Computed values

At the rev-vdW-DF2 level, Rh substituting for Pt in orthorhombic PtSi (Pnma) (12.5% Rh) shows a DOS near E_F (about ±0.4 eV) of 0.236 states/eV per atom. According to GW (G₀W₀@r2SCAN), chalcopyrite copper aluminum diselenide (I-42d, No. 122) has a calculated widest DOS gap near the Fermi level E_F of 1.904 eV and a calculated HOMO-LUMO gap of 1.904 eV. When it is measured, the band gap is 2.7 eV (chalcopyrite, direct). According to r2SCAN+rVV10, Rh_Ir in InIrCa₂N (P4/mmm, No. 123) (1 out of 6) has a substitution energy E_sub of 0.07 eV. According to r2SCAN+D3(BJ), RhTaSi (Pnma, No. 62) has a cell volume per atom of 14.3 Å3/atom. Experimentally, it has a volume of 14.51 Å³/atom (diffraction). At the HSE06 level, a (010)-oriented Pt₄Ca₃Si₂ surface (C2/m, No. 12) (8.5 Å thick) shows a calculated band gap of 0.00 eV. According to LDA, a (10-10)-oriented Au₂NiMg₄ surface (R-3m, No. 166) (5.2 Å thick) has a DOS near E_F (about ±0.2 eV) of 0.476 states/eV per atom. At the PBEsol level, Hg_In in ordered In₀.₄Al₀.₆Sb (Cm, No. 8) (1 out of 6) (remark: doubtful) shows a substitution energy E_sub of 0.62 eV. According to v2-sregTM, Co_Cu in Ga₅Cu (I4/mcm, No. 140) (1 out of 4) has a DOS near E_F (about ±0.4 eV) of 0.258 states/eV per atom.